Calculated properties

- WMoSi$_{4}$ (Imma): DFT-PBEsol density of states N(E) averaged over approximately E$_{F}$ ± 0.4 eV 0.120 states/eV per atom
- WMo$_{2}$CrN$_{4}$ (P$\bar{3}$m1): PET-OMat-S (machine-learned potential) bulk modulus B$_{0}$ 325 GPa
- SnSiGe$_{2}$ (Pmn2$_{1}$), (100) slab, d$_{slab}$ = 10.3 Å, hydrogen termination: DFT-r2SCAN electron affinity χ 3.43 eV
- InGa$_{2}$PAs$_{2}$ (I$\bar{4}$m2), (100) slab, t$_{film}$ = 4.0 Å: DFT-PBEsol ionization energy 5.00 eV
- HfZrCN (R3m), Na substituting for Hf, 1 out of 7: DFT-PBE substitutional energy 3.96 eV
- SnGe$_{2}$N$_{4}$ (P2$_{1}$/m): DFT (LDA) CBM effective mass 0.24 m_0
- LiTaO$_{3}$ (C2/m): DFT-r2SCAN atomic volume 11.9 Å³/atom; vs expt.: LiTaO3 (R3c): volume = 10.56 Å³/atom (diffraction)
- MnS2 (Pa-3): DFT-PBE atomic volume 14.1 Å³/atom
- TiAl$_{4}$ (Immm), (001) slab, t$_{film}$ = 14.0 Å: DFT-PBE density of states N(E) averaged over approximately E$_{F}$ ± 0.2 eV 0.839 states/eV per atom
- zinc-blende SiGe (F$\bar{4}$3m), (110) slab, d$_{slab}$ = 11.9 Å, hydrogen termination: DFT (LDA) electron affinity χ 3.32 eV
- Sr$_{3}$Si$_{2}$Sb$_{4}$ (C2/c), S substituting for Sb (next to 1 Si), 1 out of 16: PET-OMAD-S+D3(BJ) (machine-learned potential) substitutional energy -1.92 eV
- Au (I4/mmm), substitutional Mn, biaxial ε$_{∥}$ = +1.6% on (001), doping level 1/27: DFT-PBEsol substitutional energy 2.09 eV
- GaAl$_{2}$PAs$_{2}$ (Imm2), (010) slab, t$_{film}$ = 12.0 Å: PET-OMAD-S (machine-learned potential) E$_{surf}$ 0.80 J/m2
- AgGaO2 (P3m1), neutral Ag vacancy, 36-atom cell, from the pure elements: SevenNet-l3i5 (machine-learned potential) defect formation energy 0.56 eV
- Ba$_{4}$ICl$_{7}$ (Pm), neutral vacant Cl site (site 6 of 7), 24 atoms/cell: r2SCAN+D4 total spin moment m$_{s}$ of the cell 1 μ_B, largest local spin magnetic moment μ$_{spin}$ 0.041 μ_B
- MnVO$_{4}$ (Cmmm): DFT-PBEsol min. optical phonon freq. at Γ (imag. as negative) 160.9 cm^-1
- CaMgH$_{4}$ (P2$_{1}$/m), (001) slab, t$_{film}$ = 12.0 Å: HSE06@PBE calculated band gap 3.86 eV
- SnSiGeO6 (P1): BLYP+D3 CBM effective mass 0.46 m_0
- Sc$_{2}$In$_{2}$AlGaN$_{6}$ (Pm): DFT-PBE m$_{h}$* (harmonic average over directions) 0.669 m_0, enthalpy of mixing ΔH$_{mix}$ from the P21/m end members ScInGaN$_{3}$ and ScInAlN$_{3}$ 2.914 meV atom⁻¹
- As$_{3}$P (R$\bar{3}$m), (10$\bar{1}$1) slab, t$_{film}$ = 5.4 Å: HSEsol electron affinity χ 3.91 eV
- CdAl$_{2}$HfO$_{6}$ (P$\bar{3}$m1): DFT-PBE calculated minimum direct band gap 1.819 eV
- YTiGe (P4/nmm), (100) slab, t$_{film}$ = 4.0 Å: revPBE calculated band gap 0.00 eV
- MgCdZnO$_{3}$ (P3m1), (11$\bar{2}$0) slab, t$_{film}$ = 10.1 Å: DFT-PBE E$_{surf}$ 0.79 J/m2
- bcc Fe (Im-3m), (111) surface, 4.0 Å film: PET-OMat-S (machine-learned potential) E$_{surf}$ 2.74 J/m2; vs expt.: Fe (Im-3m): mean surface energy = 1.95 J/m²
- rhombohedral BaTiO3 (R3m), V substituting for Ti, 1 in 7: DFT-PBEsol substitutional energy 2.48 eV
- famatinite Cu$_{3}$SbS$_{4}$ (I$\bar{4}$2m), Ge substituting for Sb, 1 out of 4: DFT-r2SCAN density of states N(E) averaged over approximately E$_{F}$ ± 0.4 eV 0.308 states/eV per atom
- chalcopyrite CdSnAs$_{2}$ (I$\bar{4}$2d): DFT-PBEsol unit-cell parameter a 6.109 Å, cell parameter along the c axis 12.01 Å, volumetric mass density 5.644 g/cm³, mean nearest-neighbour distance 2.628 Å, shortest interatomic distance 2.626 Å; vs expt.: a = 6.092 Å (chalcopyrite, X-ray diffraction), density = 5.72 g/cm³ (chalcopyrite)
- In2Ga2P3Bi (Cm), Sn substituting for In (next to 4 P), 25% Sn: DFT-PBEsol density of states N(E) averaged over approximately E$_{F}$ ± 0.4 eV 0.209 states/eV per atom
- HfZrN2 (P4/mmm), B substituting for N (next to 2 Hf and 4 Zr), 1 in 16: r2SCAN+rVV10 (remark: doubtful: it includes the strain energy of another functional's geometry) substitutional energy 2.28 eV
- Cu$_{2}$InAlSe$_{4}$ (I$\bar{4}$), neutral vacant In site, 32-atom supercell, referenced to the pure elements: PBE+D3 defect formation energy 2.59 eV
- InAl$_{3}$N$_{4}$ (P3m1), Ge substituting for Al (site 1 of 3), 1 out of 12: DFT-r2SCAN substitutional energy 3.93 eV
- SnSiTe (P4/nmm), Br substituting for Te, 1 out of 8: r2SCAN+rVV10 unit-cell parameter a 3.738 Å, cell parameter along the c axis 10.72 Å, average distance from the dopant site to its 4 nearest neighbors 3.087 Å, relative change in volume per atom -0.120 %